Calculations on AsSeBr (P2$_1$/m) with PET-MAD-S 1.6+D3(BJ) (machine-learned potential) yield a mean atomic volume of 26.7 Å3/atom.

Calculations on SnGeO$_2$ (P4/nmm) (uniaxial strain ε = -1% along [100]) with LDA yield a calculated minimum direct energy gap of 1.918 eV.

Calculations on Na$_2$SrPbI$_6$ (R3) with r²SCAN yield a formation energy from the elements of -1.53 eV/atom.

With PBEsol+D3(BJ)-ATM+SOC, we obtain for BeGaAlTe$_4$ (I-4) (biaxial ε$_∥$ = +1.6%, (001) plane) a lowest optical phonon frequency at Γ (imaginary shown as negative) of 66.31 cm⁻¹.

Calculations on Pt$_3$SO$_5$ (R3) with rVV10 yield a compression modulus of 74 GPa.

Calculations on Ba$_2$SnS$_3$ (C2/c) with rev-vdW-DF2 yield a calculated VBM–CBM gap of 1.83 eV.

With LDA, we obtain for PdIn (Pm-3m) (biaxial ε$_∥$ = -2%, (111) plane) a mean atomic volume of 16.5 Å3/atom.

With mBEEF, we obtain for Mg$_2$Y (Fd-3m) a mean atomic volume of 26.0 Å3/atom. When Mg2Y (P63/mmc) is measured, the volume is 25.47 Å³/atom (diffraction).

Calculations on AuPdIn (C2/m) with PBEsol yield a longitudinal sound velocity v$_l$ (polycrystalline) of 3.538 km s⁻¹, a polycrystalline transverse sound velocity of 1.161 km s⁻¹ and a Debye temperature from elastic wave velocities of 152.4 K.

With PBEsol, we obtain for BaLaPd$_2$P$_2$ (P-3m1) (1.5 GPa) a density of states within about 0.2 eV of the Fermi energy of 0.262 states/eV per atom.

Calculations on NaAuF$_2$ (P6$_3$/mmc) with HSE06+BSE yield an electron–hole binding energy of the lowest direct excitonic state of 0.671 eV.

With PBEsol, we obtain for PbMgC2O6 (R-3) (remark: doubtful) an orientationally averaged effective hole mass (harmonic average) of 2.586 m₀.

Calculations on Au$_2$Ag$_8$InSb (C2/m) with r²SCAN yield a formation energy from the elements of -0.03 eV/atom.

With rVV10, we obtain for Al4HfZrN4 (P2/m) a compression modulus of 162 GPa.

Calculations on Nb$_2$VRh (P4/mmm) with optPBE-vdW yield a mean atomic volume of 16.0 Å3/atom.

Calculations on AlGaO2 (Imm2) with HSE06 yield a calculated VBM–CBM gap of 3.81 eV.